Calculated properties

Crystal; Space group; experiment; Method; Remark; Result
Ag3PbRu4O12; R3m; -; r2SCAN meta-GGA; -; "largest atomic magnetic moment 1.32 μ_B; volume magnetization μ_0M 0.02 T; spin polarization ratio at the Fermi energy (absolute value) 15 %; energy by which FM order is favored over the best competing order -94 meV per magnetic atom"
Al2 As1 Mo2 O12; C2/c; -; PBE0; the magnetic order is undecided; "largest atomic magnetic moment 0.20 μ_B; volume magnetization μ_0M 0.04 T; energy by which FM order is favored over the best competing order 0.0 meV per magnetic atom"
NiPd4Pt2; I4/mmm; -; r2SCAN meta-GGA; -; "largest atomic magnetic moment 1.11 μ_B; volume magnetization μ_0M 0.38 T; spin polarization ratio at the Fermi energy (absolute value) 61 %; energy by which FM order is favored over the best competing order 38 meV per magnetic atom"
Co3 Pa1; P63/mmc; -; r2SCAN meta-GGA; -; "largest atomic magnetic moment 0.94 μ_B; volume magnetization μ_0M 0.36 T; spin polarization ratio at the Fermi energy (absolute value) 61 %"
RbSc8Cl8; R-3m; -; r2SCAN+rVV10; the magnetic order is undecided; "largest atomic magnetic moment 0.30 μ_B; volume magnetization μ_0M 0.13 T; spin polarization ratio at the Fermi energy (absolute value) 30 %; energy by which FM order is favored over the best competing order 0.0 meV per magnetic atom"
Ni13 O14 Ru1; R-3; -; r2SCAN+U; -; "largest atomic magnetic moment 1.66 μ_B; volume magnetization μ_0M 0.09 T; energy by which FM order is favored over the best competing order -97 meV per magnetic atom"
Co1 S4 Ti2; P-3m1; -; r2SCAN meta-GGA; -; "largest atomic magnetic moment 1.66 μ_B; volume magnetization μ_0M 0.10 T; spin polarization ratio at the Fermi energy (absolute value) 95 %; energy by which FM order is favored over the best competing order 31 meV per magnetic atom"
Ba3 Cu2 O6; I4/mmm; -; r2SCAN meta-GGA; -; "largest atomic magnetic moment 0.67 μ_B; volume magnetization μ_0M 0.00 T; spin polarization ratio at the Fermi energy (absolute value) 0.00 %; energy by which FM order is favored over the best competing order -30 meV per magnetic atom"
Cu1 Ni1 O4 V1; P4122; -; r2SCAN+U; the magnetic order is undecided; "largest atomic magnetic moment 1.68 μ_B; energy by which FM order is favored over the best competing order 1 meV per magnetic atom"
O4 Pd1 Ta1; Cmmm; -; r2SCAN meta-GGA; -; "largest atomic magnetic moment 0.52 μ_B; volume magnetization μ_0M 0.00 T; energy by which FM order is favored over the best competing order -64 meV per magnetic atom"
Ca1 Mn1 Ni1 O4; Pmc21; -; r2SCAN+U; -; "largest atomic magnetic moment 2.68 μ_B; volume magnetization μ_0M 0.00 T; energy by which FM order is favored over the best competing order -18 meV per magnetic atom"
O3 Rb1 Sc10; R3m; -; r2SCAN meta-GGA; the magnetic order is undecided; "largest atomic magnetic moment 0.47 μ_B; volume magnetization μ_0M 0.12 T; spin polarization ratio at the Fermi energy (absolute value) 18 %; energy by which FM order is favored over the best competing order -3 meV per magnetic atom"
Co1 H2 Hf1; Pnma; -; r2SCAN meta-GGA; -; "largest atomic magnetic moment 1.10 μ_B; volume magnetization μ_0M 0.32 T; spin polarization ratio at the Fermi energy (absolute value) 75 %; energy by which FM order is favored over the best competing order 26.5 meV per magnetic atom"
C8 Sc3 Ti13; Pm-3m; -; r2SCAN meta-GGA; the magnetic order is undecided; "largest atomic magnetic moment 0.22 μ_B; volume magnetization μ_0M 0.12 T; spin polarization ratio at the Fermi energy (absolute value) 33 %; energy by which FM order is favored over the best competing order 1 meV per magnetic atom"
Al5 Fe1 Zr3; P-3m1; -; r2SCAN meta-GGA; -; "largest atomic magnetic moment 2.57 μ_B; volume magnetization μ_0M 0.00 T; spin polarization ratio at the Fermi energy (absolute value) 0.00 %; energy by which FM order is favored over the best competing order -34 meV per magnetic atom"
Au20 Co18 Ge3; P-3; -; r2SCAN meta-GGA; the magnetic order is undecided; "largest atomic magnetic moment 1.98 μ_B; volume magnetization μ_0M 0.63 T; spin polarization ratio at the Fermi energy (absolute value) 42 %; energy by which FM order is favored over the best competing order 0.0 meV per magnetic atom"
Gd8MnGa7O24; P21/c; -; r2SCAN meta-GGA; the magnetic order is undecided; "largest atomic magnetic moment 6.86 μ_B; volume magnetization μ_0M 0.00 T; energy by which FM order is favored over the best competing order -4 meV per magnetic atom"
Mn1 N1; P63/mmc; Mn1 N1 (theta-Mn1 N1, tetragonally distorted NaCl type, I4/mmm): ordered moment = 3.3 μB (for Mn, 300 K, neutron powder diffraction); r2SCAN meta-GGA; -; "largest atomic magnetic moment 3.20 μ_B; volume magnetization μ_0M 0.00 T; spin polarization ratio at the Fermi energy (absolute value) 0.00 %; energy by which FM order is favored over the best competing order -226 meV per magnetic atom"
As2 Co1 Mn1; P-6m2; -; r2SCAN meta-GGA; -; "largest atomic magnetic moment 3.71 μ_B; volume magnetization μ_0M 0.82 T; spin polarization ratio at the Fermi energy (absolute value) 54 %; energy by which FM order is favored over the best competing order 14 meV per magnetic atom"
Co1 Te1; R3m; -; r2SCAN meta-GGA; the magnetic order is undecided; "largest atomic magnetic moment 1.10 μ_B; volume magnetization μ_0M 0.00 T; spin polarization ratio at the Fermi energy (absolute value) 0.00 %; energy by which FM order is favored over the best competing order -1 meV per magnetic atom"
NiTa2O6; P321; NiTa2O6 (P42/mnm): ordered moment = 1.6 μB (for Ni, 1.5 K, neutron powder diffraction); r2SCAN+U; the magnetic order is undecided; "largest atomic magnetic moment 1.69 μ_B; volume magnetization μ_0M 0.08 T; energy by which FM order is favored over the best competing order -1 meV per magnetic atom"
Al2 Cu3 O12 W2; Pn-3; -; r2SCAN+U; -; "largest atomic magnetic moment 0.69 μ_B; volume magnetization μ_0M 0.00 T; energy by which FM order is favored over the best competing order -1.1 meV per magnetic atom"
LiSc6RhBr12; R-3; -; r2SCAN+rVV10; -; "largest atomic magnetic moment 0.17 μ_B; volume magnetization μ_0M 0.00 T; energy by which FM order is favored over the best competing order -3 meV per magnetic atom"
Al4 Mg19 Sr6; F-43m; -; r2SCAN meta-GGA; the magnetic order is undecided; "largest atomic magnetic moment 0.02 μ_B; volume magnetization μ_0M 0.01 T; spin polarization ratio at the Fermi energy (absolute value) 2 %"